Simulation summary

WSnPtS6 in P3m1 by hybrid DFT (HSE06) -> calculated band gap E_g 0.00 eV
Pt4S7Se3Ta in P3m1, [1-100], [0001] shear strain component = +2.25% by HSE06+D3(BJ) -> calculated band gap E_g 0.00 eV
AgHfLaN in Cmcm by DFT (r2SCAN) -> calculated band gap E_g 0.00 eV
Fe2PtB2 in P4/mbm, on the lattice of Fe2NiB2 by HISS -> calculated band gap E_g 0.00 eV
LiO6Pb2Sc in R3 by hybrid DFT (HSE06) -> calculated band gap E_g 2.35 eV
Ba2GeSnZn2 in P-6m2, uniaxial strain ∥ [0001]: +3% by hybrid DFT (HSE06) -> calculated band gap E_g 0.00 eV
AlPtV in P63/mmc, with the lattice vectors of MnPtAl by vdW-DF-cx -> calculated band gap E_g 0.00 eV
C12H10P2Te2 in P1 by rVV10 -> calculated band gap E_g 0.70 eV
dimercury diiodide (HgI) in I4/mmm by BEEF-vdW -> calculated band gap E_g 1.67 eV [experiment: band gap = 2.37 eV (at 300 K, by optical absorption, on a single crystal)]
H3Nb2Se6Ta in Cc by HLE17 -> calculated band gap E_g 1.80 eV
Au3Cu7 in C2/m, uniaxial strain ∥ [100]: +2.4% by BEEF-vdW -> calculated band gap E_g 0.00 eV
PdSn4 in Ccce, uniaxial strain ∥ [100]: +1% by AM05 -> calculated band gap E_g 0.00 eV
C5H4N2O2 in P21/m by DFT (LDA) -> calculated band gap E_g 2.63 eV
Ag2BiO4Sb in C2 by hybrid DFT (HSE06) -> calculated band gap E_g 2.06 eV
GaInN2 in P-3m1, with the lattice vectors of InAlN2 by hybrid DFT (HSE06) -> calculated band gap E_g 1.67 eV [experiment: In0.5Ga0.5N (alloy, wurtzite, P63mc): band gap = 1.75 eV (film, 295 K, optical absorption)]
Mg2LaBiO6 in R3 by HSEsol -> calculated band gap E_g 3.13 eV
Rh2Al3In3 in Pmc21, at 2 GPa by DFT (LDA) -> calculated band gap E_g 0.00 eV
Au3Mo2Pd3 in Pmmn by DFT (PBEsol) -> calculated band gap E_g 0.00 eV
Cu2GaMnSe4 in I-42m by DFT (LDA) -> calculated band gap E_g 0.00 eV
NiAs-type magnesium telluride in P63/mmc by hybrid DFT (HSE06) -> calculated band gap E_g 1.46 eV [experiment: MgTe (phase not stated): band gap = 3.5 eV (approximate)]
BaNb2O6 in Pmma by hybrid DFT (HSE06) -> calculated band gap E_g 3.25 eV [experiment: BaNb2O6 (C2221): band gap = 3.84 eV (powder, diffuse reflectance)]
Ag6In2Ni3 in C2/m by HSE12s+SOC -> calculated band gap E_g 0.00 eV
Ca2N2Ni in C2/m, uniaxial strain ∥ [010]: +1% by hybrid DFT (HSE06) (remark: doubtful) -> calculated band gap E_g 0.68 eV
AlGaNi6 in P4/mmm by hybrid DFT (HSE06) -> calculated band gap E_g 0.00 eV
AsKZn in P63/mmc, with the lattice vectors of RbZnAs by DFT (r2SCAN) -> calculated band gap E_g 0.56 eV
PtSc6Se2 in P-62m by HISS+SOC -> calculated band gap E_g 0.00 eV
Hf3S5Te in P3m1, [11-20], [0001] shear strain component = +1.5% by r2SCAN+D3(BJ) -> calculated band gap E_g 0.00 eV
SeSn2Te in Cm, uniaxial strain ∥ [100]: -0.5% by B3LYP -> calculated band gap E_g 1.24 eV
C4Br4S3 in P-1 by DD-RSH-CAM -> calculated band gap E_g 2.86 eV
Al2K2S3Te in C2 by N12-SX -> calculated band gap E_g 4.32 eV
C3Mo4Ta2 in C2/m, ordered C2/m structure with 50% unlike-atom pairs by DFT (PBEsol) -> calculated band gap E_g 0.00 eV
Al4Ga2P3Sb3 in Pmm2 by DFT (PBEsol) -> calculated band gap E_g 0.39 eV